Computed values

ytterbium chromium silicide (YbCr2Si2) in I4/mmm by DFT (PBEsol) -> spin polarization near EF 7.53 %, largest atomic spin magnetic moment 0.180 μB
SrPdSb in I41md, (100) surface, 9.0 Å film by hybrid DFT (HSE06) (remark: doubtful: it includes the strain energy of another functional's geometry) -> surface energy per unit area 0.88 J/m^2
cesium magnesium chloride (Cs2MgCl4) in I4/mmm by DFT (PBEsol) -> volume per atom 30.5 Å³ per atom; vs observed: Cs2MgCl4 (Pnma): volume = 34.72 Å³/atom (diffraction)
calcium platinum silicide (CaPtSi) in Pnma, (010) surface, film thickness 6.5 Å by DFT (PBEsol) -> density of states within about 0.2 eV of the Fermi energy 0.475 states/eV per atom
intermetallic Pd2Zn5, (100) thin film, ~13 Å thick, outermost Zn replaced by Hg by DFT (r2SCAN) -> density of states within about 0.2 eV of the Fermi energy 0.334 states/eV per atom
Zr2Rh3Si in R-3m, As substituting for Si, 1 in 4 by DFT (r2SCAN) -> lattice parameter a 5.321 angstrom, cell length c 11.73 angstrom, average nearest-neighbor distance at the 6-coordinate dopant site 2.542 angstrom, relative change in mean atomic volume 0.661 %
Mo2STe3 in Pmn21, sheet, 2 layers by hybrid DFT (HSE06) -> computed bandgap energy 1.06 eV
zirconium tantalum vanadium germanide (ZrTaV2Ge2) in P4mm by r²SCAN+SOC -> density of states within about 0.4 eV of the Fermi energy 0.440 states/eV per atom
CoAg2Al2 in I4mm, Ga substituting for Al (12-fold site), 1 in 10 by DFT (LDA) -> density of states within about 0.4 eV of the Fermi energy 0.547 states/eV per atom, spin polarization near EF -7.10 %, total spin moment per cell 1.683 μB, largest atomic spin magnetic moment 0.350 μB
strontium copper arsenide (Sr3Cu4As4) in P-3m1 by SOGGA -> density of states within about 0.4 eV of the Fermi energy 0.372 states/eV per atom
IrGe4 in P3121, Sc substituting for Ir, 1 in 6 by hybrid DFT (HSE06) (remark: doubtful: it includes the strain energy of another functional's geometry) -> substitution energy E_sub 2.42 eV
iron nickel sulfide (FeNi2S4) in I4_1/amd, Ge_Ni, sublattice concentration 1/8 by AM05 (remark: doubtful: it includes the strain energy of another functional's geometry) -> substitution energy E_sub 0.86 eV
AlBN2 in P-4m2, B_i^0, 32-atom supercell, elemental reference states by DFT (PBEsol) -> E_f 6.67 eV
GeSi9Sn2 in Pmm2, P_Si (site 4 of 9), sublattice concentration 1/36 by optB86b-vdW (remark: doubtful: it includes the strain energy of another functional's geometry) -> substitution energy E_sub 0.16 eV
CaF2-type Al2Pt, Zn_Pt, sublattice concentration 1/8 by SevenNet-0 (machine-learned potential) -> substitution energy E_sub 2.68 eV
intermetallic Ta5Nb4Pd(110) slab in P4/mmm, film thickness 9.3 Å by optPBE-vdW -> computed bandgap energy 0.00 eV
titanium niobium tungsten nitride (Ti3Nb2W2N7) in P3m1 by r²SCAN+SOC -> density of states within about 0.4 eV of the Fermi energy 0.358 states/eV per atom
magnesium lead tin telluride (MgPb3Sn2Te6) in P-1 by DFT (r2SCAN) -> lattice parameter a 4.515 angstrom, b-axis lattice constant 9.063 angstrom, cell length c 10.11 angstrom
TiAl3-type InPd3, Re_Pd (site 2 of 2), sublattice concentration 1/24 by DFT (PBEsol) -> density of states within about 0.4 eV of the Fermi energy 0.601 states/eV per atom
intermetallic BaCaCuAl in R3m by TM -> density of states within about 0.4 eV of the Fermi energy 0.931 states/eV per atom
silver zinc gallium oxide (AgZn2GaO4) in I-42m, (100) surface, film thickness 7.2 Å by DFT (r2SCAN) -> ionization potential 6.96 eV
Au5In2 in C2/c, (110) surface, 9.6 Å film by DFT (r2SCAN) -> computed bandgap energy 0.00 eV
intermetallic IrCo2Al4(0001) slab in R-3m, film thickness 12.9 Å by DFT (r2SCAN) -> workfunction 4.58 eV
Cs3FO4S in P-43m, Se_F, sublattice concentration 1/4 by r²SCAN+D4 (remark: doubtful: differences from other cells or methods may come from unequal k-meshes, smearings or other settings) -> largest atomic spin magnetic moment 0.772 μB